{"formula": "CsCO3", "sg": "R-3c", "xc": "HISS", "c44 [GPa]": 4.84, "νH": 0.364, "polycrystalline longitudinal sound velocity [km/s]": 2.533, "speed of sound (shear waves, polycrystal) [km/s]": 1.172, "Debye temperature from elastic constants [K]": 136.8}
{"formula": "monoclinic intermetallic Ti₂Au₃", "sg": "C2/m", "xc": "DFT-HSE06", "remark": "doubtful; without LO-TO splitting", "highest Γ-point phonon frequency [1/cm]": 230}
{"formula": "tetragonal La₄Ru₄Si₃Ge", "sg": "I4mm", "case": "at 1 GPa", "xc": "DFT-r2SCAN", "electronic DOS in a window of about ±0.4 eV centered on the Fermi energy [states/eV per atom]": 0.652}
{"formula": "moncheite (platinum ditelluride)", "case": "+1% uniaxial strain along [11-20]", "xc": "DFT-PBEsol", "lowest optical phonon frequency at Γ (imaginary shown as negative) [1/cm]": 102.5}
{"formula": "tetragonal La₂AsSe", "sg": "P4/mmm", "xc": "r²SCAN+D3(BJ)", "E_form [eV atom⁻¹]": -2.12}
{"formula": "rhombohedral bismuth telluride", "sg": "R3̄m", "case": "-2.4% uniaxial strain along [1-100]", "xc": "rVV10", "V/N [Å^3/atom]": 35.8, "lab value": "unstrained Bi2Te3 (R-3m): volume = 33.87 Å³/atom (diffraction)"}
{"formula": "tetragonal K₂SrMgP₂ (potassium strontium magnesium phosphide)", "sg": "P4̄m2", "xc": "TASK", "remark": "doubtful", "harmonic mean of the directional hole effective masses [mₑ]": 6.526}
{"formula": "Cs2TeCl4Br2", "sg": "I4/mmm", "xc": "DFT (LDA)", "calculated band gap [eV]": 2.17}
{"formula": "RhPt2Al2", "sg": "P-3m1", "xc": "DFT-r2SCAN", "V/N [Å^3/atom]": 15.0}
{"formula": "PdNiIn2", "sg": "Fm-3m", "xc": "DFT-HSE06", "V/N [Å^3/atom]": 16.4}
{"formula": "TiIrFeGe", "sg": "I-4m2", "xc": "PET-OMat-S (machine-learned potential)", "E_form [eV atom⁻¹]": -0.51}
{"formula": "orthorhombic HfNb₂TaC₄ (hafnium niobium tantalum carbide)", "sg": "Pmmm", "xc": "DFT-PBEsol", "E_form [eV atom⁻¹]": -0.75}
{"formula": "orthorhombic Cs₂Ni₄Se₃S", "sg": "Amm2", "xc": "GAM", "electronic DOS in a window of about ±0.2 eV centered on the Fermi energy [states/eV per atom]": 1.160}
{"formula": "hexagonal Zr₃NbC₂N₂", "sg": "P6̄m2", "xc": "DFT-PBEsol", "c33 [GPa]": 539.7, "c44 [GPa]": 136.4, "νH": 0.249, "polycrystalline longitudinal sound velocity [km/s]": 8.065, "speed of sound (shear waves, polycrystal) [km/s]": 4.665, "Debye temperature from elastic constants [K]": 677.3}
{"formula": "cubic intermetallic AuIn₂", "sg": "Fm3̄m", "case": "+1% biaxial strain in the (110) plane", "xc": "DFT-PBEsol", "calculated band gap [eV]": 0.00, "lab value": "unstrained AuIn2 (Fm-3m): band gap = 0 eV (a metal, no gap)"}
{"formula": "tetragonal intermetallic TiTaAl₆", "sg": "P4/mmm", "xc": "DFT-PBEsol", "E_form [eV atom⁻¹]": -0.37}